Within AK13, Zr substituting for Li in ferroelectric LiNbO3 (R3c) (1 in 8) (remark: doubtful) is found to have a net spin moment of the cell of 3.003 μB and a largest spin moment on one atom of 0.455 μB.
Within r2SCAN, filled skutterudite LaRu<sub>4</sub>As<sub>12</sub> is found to have a density of states within about 0.4 eV of the Fermi level of 0.426 states/eV per atom.
MnSn<sub>4</sub>Te<sub>5</sub> (I4) was studied in PBEsol (remark: not the ground state; without LO-TO splitting), where its highest zone-center phonon frequency equals 130 cm-1.
Within PBEsol, V substituting for P in CuPN2 (I-42d) (1 in 10) is found to have a computed widest gap near the Fermi level of 0.848 eV and a computed gap between filled and empty levels of 0.848 eV.
Within r2SCAN, MnPtSeS3 (Pm) (remark: not the ground state; doubtful: it includes the strain energy of another functional's geometry) is found to have an energy of mixing from MnPtSe4 and MnPtS4 in the P2/m structure of 2.861 meV/atom.
Within PBEsol, neutral magnesium on the calcium site in Ca<sub>4</sub>Mg (I4/m) (simulation box of 25 atoms) is found to have a density of states within about 0.4 eV of the Fermi level of 1.128 states/eV per atom.
The (100) surface of Ta<sub>4</sub>Ga<sub>2</sub>C (Pbam) (10.8 Å thick film) was studied in GAM, where its work function equals 4.09 eV.
Within HSE06, a neutral native lithium interstitial in LiIrPb<sub>2</sub>O<sub>6</sub> (R3) (simulation box of 30 atoms) is found to have a density of states within about 0.4 eV of the Fermi level of 0.268 states/eV per atom.
Within r2SCAN, the (10-11) surface of hexagonal TaB<sub>2</sub> (12.4 Å thick film) is found to have a mean distance to the nearest neighbour of 1.963 Å, a distance between the film's outermost nuclei of 11.05 Å and a shortest distance between two atoms of 1.691 Å.
The (101) surface of LuPb2 (I4/mmm) (3.6 Å film) was studied in PBEsol, where its computed band gap equals 0.00 eV.
Within PBEsol, the (100) surface of PtSn<sub>2</sub> (P2<sub>1</sub>/c) (12.1 Å thick film) is found to have a work function of 4.33 eV.
Within WC, the (10-10) surface of Ru<sub>2</sub>RhAl<sub>3</sub> (P-3m1) (10.9 Å thick film) is found to have a computed band gap of 0.00 eV.
Within TM, a neutral native aluminum interstitial in Ag<sub>7</sub>Al (Fm-3m) (simulation box of 32 atoms) is found to have a density of states within about 0.4 eV of the Fermi level of 0.290 states/eV per atom.
Within HSE06, the (100) surface of Cs<sub>2</sub>CuAuCl<sub>2</sub>Br<sub>4</sub> (I4/mmm) (14.9 Å thick film) is found to have a computed band gap of 1.59 eV.
Within HSE12s, a two-dimensional crystal of NbSe<sub>2</sub>Cl<sub>2</sub> (P-1) (2-layer stack) is found to have an electron affinity of 3.87 eV.
A (100)-oriented film of ScZrIn (roughly 8 angstroms thick) was studied in LDA, where its density of states within about 0.2 eV of the Fermi level equals 1.179 states/eV per atom.
Within PBEsol, Ag<sub>2</sub>Cu (P4/nmm) is found to have a formation energy of 0.05 eV/atom.
HoCuAs<sub>2</sub> (P4/nmm) was studied in r2SCAN, where its computed band gap equals 0.00 eV.
Within r2SCAN+D3(BJ)-ATM, Nb substituting for Zr (next to 4 S and 2 Se) in ZrSSe (Pm) (1 in 8) (remark: doubtful) is found to have a substitution energy of 2.32 eV.
Within r2SCAN+SOC, Nb (Fd-3m) is found to have a volume of 18.7 Å³/atom. Measurements on Nb (Im-3m) find a volume of 18.56 Å³/atom (diffraction).
Within HSE06, titanium incorporated on the niobium sublattice (7-fold site) in Nb<sub>3</sub>B<sub>4</sub> (C2/m) (1 out of 15) is found to have a density of states within about 0.4 eV of the Fermi level of 0.239 states/eV per atom.
MgZr2N3 (Pnma) was studied in TM, where its density of states within about 0.4 eV of the Fermi level equals 0.170 states/eV per atom.
Within r2SCAN, the (010) surface of Fe2Nb2O7 (C2/m) (8.1 Å film) is found to have a surface energy of 0.53 J/m2.
Within HSE06, palladium incorporated on the ruthenium sublattice in Ru<sub>2</sub>Co (P-3m1) (1 out of 18) (remark: doubtful) is found to have a net spin moment of the cell of 29.31 μB.